DFT results

Q: What does PET-OMAD-S (machine-learned potential) give for HfTiZnN (P2/m) ((1+1) SL)?
A: The G_Hill is 82.49 GPa, the VRH-averaged elastic modulus E is 206.9 GPa, the Poisson's ratio (Voigt–Reuss–Hill average) is 0.254, the isotropic aggregate VP is 5.240 km s⁻¹, the transverse acoustic velocity vT in polycrystalline form is 3.009 km s⁻¹ and the Debye temperature from elastic wave velocities is 413.5 K.

Q: What does r2SCAN give for Y2TaNbO8 (I-4) ((1+1) SL)?
A: The me* is 2.85 m0.

Task: estimate the MS-PBEl result for TiCo (Pm-3m).
Answer: atomic volume 13 Å³ per atom

Task: estimate the HSE06 result for Ca2LaScCu2Se6 (Pm) ((1+1) SL).
Answer: mean interatomic distance between scandium and its 6 nearest neighbouring atoms 2.759 Å and mean interatomic distance between lanthanum and its 6 nearest neighbouring atoms 2.956 Å

Task: estimate the r2SCAN result for HgZnS2 (Cm).
Answer: atomic volume 23 Å³ per atom

Task: estimate the r2SCAN result for Rb2CaMgSb2 (P-4m2).
Answer: atomic volume 38 Å³ per atom

Q: What does r2SCAN give for Mo4Rh2CoNi (Pmm2) ((1+1) SL)?
A: The enthalpy of formation is 0.0 eV per atom.

Q: What does TM give for NbCu2 (Fd-3m) (remark: doubtful: it includes the strain energy of another functional's geometry)?
A: The enthalpy of formation is 0.1 eV per atom.

Q: What does PBEsol give for Cr3Cu (Pm-3n)?
A: The crystal density is 8.143 g/cm^3, the mean nearest-neighbour (NN) spacing is 2.303 Å, the lattice constant a is 4.474 Å and the mean interatomic distance between copper and its 12 nearest neighbouring atoms is 2.501 Å.

Q: What does TASK give for Sr2Ni2Cu2SiGe (P3m1) ((2+2) SL) (remark: doubtful: differences from other cells or methods may come from unequal k-meshes, smearings or other settings)?
A: The density of states N(E) averaged over approximately EF ± 0.4 eV is 0.401 states/eV per atom.

Task: estimate the r2SCAN result for A15 Mo3Ge.
Answer: density of states N(E) averaged over approximately EF ± 0.4 eV 0.479 states/eV per atom

Q: What does r2SCAN give for Cd3Zn3S2Te4 (Pm)?
A: The directionally averaged hole effective mass (harmonic mean) is 0.246 m0.

Task: estimate the mTASK result for AgInS2 (silver indium sulfide) (R3m).
Answer: density of states N(E) averaged over approximately EF ± 0.4 eV 0.106 states/eV per atom

Task: estimate the r2SCAN result for Au2Cu (Cmcm) (remark: doubtful: it includes the strain energy of another functional's geometry).
Answer: enthalpy of formation 0.0 eV per atom

Task: estimate the PET-MAD-S 1.6 (machine-learned potential) result for HfNbPt2Si2 (Pmn21).
Answer: Debye temperature from elastic wave velocities 335.9 K

Q: What does TASK give for IrCd2Sn2 (Aea2) ((1+1) SL)?
A: The density of states N(E) averaged over approximately EF ± 0.4 eV is 0.435 states/eV per atom.

Task: estimate the MACE-MPA-0 (machine-learned potential) result for L12 SnNi3.
Answer: atomic volume 13 Å³ per atom
As measured, SnNi3 (Pm-3m) has a volume of 13.03 Å³/atom (diffraction).

Task: estimate the MACE-MPA-0 (machine-learned potential) result for Hf3Zr3MnInBi (P3) ((2+2) SL).
Answer: G_Hill 43.19 GPa, VRH-averaged elastic modulus E 113.2 GPa, Poisson's ratio (Voigt–Reuss–Hill average) 0.311, isotropic aggregate VP 3.951 km s⁻¹, transverse acoustic velocity vT in polycrystalline form 2.071 km s⁻¹ and Debye temperature from elastic wave velocities 247.0 K

Task: estimate the OFR2 result for TaMoVCrC2 (Pm) ((1+1) SL).
Answer: density of states N(E) averaged over approximately EF ± 0.4 eV 0.668 states/eV per atom

Q: What does r2SCAN give for NbIr3 (P63/mmc)?
A: The atomic volume is 15 Å³ per atom.
As measured, NbIr3 (Pm-3m) has a volume of 14.75 Å³/atom (diffraction).

Task: estimate the MACE-MPA-0 (machine-learned potential) result for Cu2AuGaS4 (I-42m).
Answer: G_Hill 19.75 GPa, VRH-averaged elastic modulus E 54.39 GPa, C11 88.52 GPa, C12 67.58 GPa, C13 66.45 GPa and C33 86.58 GPa

Q: What does WC give for SnGeSeTe (R3m) (remark: doubtful: it includes the strain energy of another functional's geometry)?
A: The enthalpy of formation is -0.3 eV per atom.

Task: estimate the HSE06+D3 result for InHSe (P-1).
Answer: atomic volume 25 Å³ per atom

Q: What does MACE-MPA-0 (machine-learned potential) give for MnCdSe2 (P-3m1) ((1+1) SL)?
A: The G_Hill is 14.87 GPa, the VRH-averaged elastic modulus E is 41.40 GPa, the highest Γ-point phonon frequency of the simulation cell is 159.8 1/cm, the Poisson's ratio (Voigt–Reuss–Hill average) is 0.392, the isotropic aggregate VP is 3.717 km s⁻¹ and the transverse acoustic velocity vT in polycrystalline form is 1.567 km s⁻¹.